DFT results

BN (P6_3/mmc), +1% biaxial strain parallel to (0001)
functional: GW (G₀W₀@PBE)
calculated band gap: 5.1 eV
experiment: unstrained BN (h-BN, P63/mmc): band gap = 6.1 eV

high quartz (SiO2), +1.5% biaxial strain parallel to (10-10)
functional: DFT (PBE)
remark: doubtful
hole mass (harmonic mean over directions): 2.887 m_e

ordered Cd0.5Zn0.5Se (P3m1), (0001) in-plane biaxial strain of +1%, no out-of-plane cell relaxation
functional: DFT (PBEsol)
lowest optical phonon at the zone centre (negative if imaginary): 41.23 cm⁻¹

Mo2ReS3Se3, 2D slab, biaxially strained in plane by +2%
functional: PW91
density of states within about 0.2 eV of the Fermi level: 0.410 states/eV per atom

tin chloride SnCl4 (P2/c)
functional: PBE+D3(BJ)
electron effective mass: 0.76 m_e

Mg3Zn2O5 (R-3m), at 2 GPa
functional: r²SCAN+rVV10
volume: 9 Å³/atom

ordered Si2.25Ge0.75N4 (P1), -1% biaxial strain parallel to (100)
functional: r2SCAN meta-GGA
remark: without LO-TO splitting
highest zone-center phonon: 1050 cm-1

GaAl5N5P (P3m1)
functional: DFT-LDA
lattice constant a: 3.190 Å
lattice constant c: 15.74 Å
density: 3.657 g/cm³
mean distance to the nearest neighbour: 1.929 Å

chromium rhenium oxide CrReO6 (P4/mbm), fixed CrMoO6 cell
functional: r2SCAN meta-GGA
density of states within about 0.4 eV of the Fermi level: 0.285 states/eV per atom

molybdenum hafnium sulfide Mo3HfS8 (P-6m2)
functional: DFT (PBEsol)
density of states within about 0.4 eV of the Fermi level: 0.109 states/eV per atom

Ni-Fe compound NiFe (P-6m2), +1.5% [1-100]/[0001] shear strain
functional: optB88-vdW
density of states within about 0.2 eV of the Fermi level: 0.952 states/eV per atom
mean Fermi velocity: 3.098 10⁵ m/s
spin polarisation near the Fermi level: -52.25 %
largest spin moment on one atom: 2.430 μB
energy relative to the unstrained cell: 0.501 meV/atom
shear stress: 0.958 GPa
experiment: unstrained NiFe (alloy, Fm-3m): ordered moment = 2.6 μB (for Fe, neutron diffuse scattering)

hafnium zirconium tungsten carbide HfZrWC (P-6m2)
functional: MACE-MPA-0 (machine-learned potential)
elastic constant C11: 92.28 GPa
elastic constant C12: 288.2 GPa
elastic constant C13: 90.50 GPa
elastic constant C33: 226.9 GPa
elastic constant C44: -137.9 GPa

SnSi2Ge3 (I-4m2)
functional: r2SCAN meta-GGA
calculated band gap: 0.4 eV

Ba-Ca-Mn-Bi compound BaCaMn2Bi4 (P4mm), -2% biaxial strain parallel to (100)
functional: DFT (PBE)
remark: not the ground state
magnetic moment: 1.0 μB/atom

Ti-Ta-Cu compound Ti3Ta2Cu5 (P3m1)
functional: r2SCAN meta-GGA
volume: 15 Å³/atom

ordered CdS0.5Se0.5 (P4/mmm), 4 GPa
functional: DFT-LDA
lattice constant a: 3.809 Å
lattice constant c: 5.396 Å
density: 7.125 g/cm³
mean distance to the nearest neighbour: 2.693 Å
shortest distance from Cd to its first shell of neighbours: 2.693 Å
longest distance from Cd to its first shell of neighbours: 2.698 Å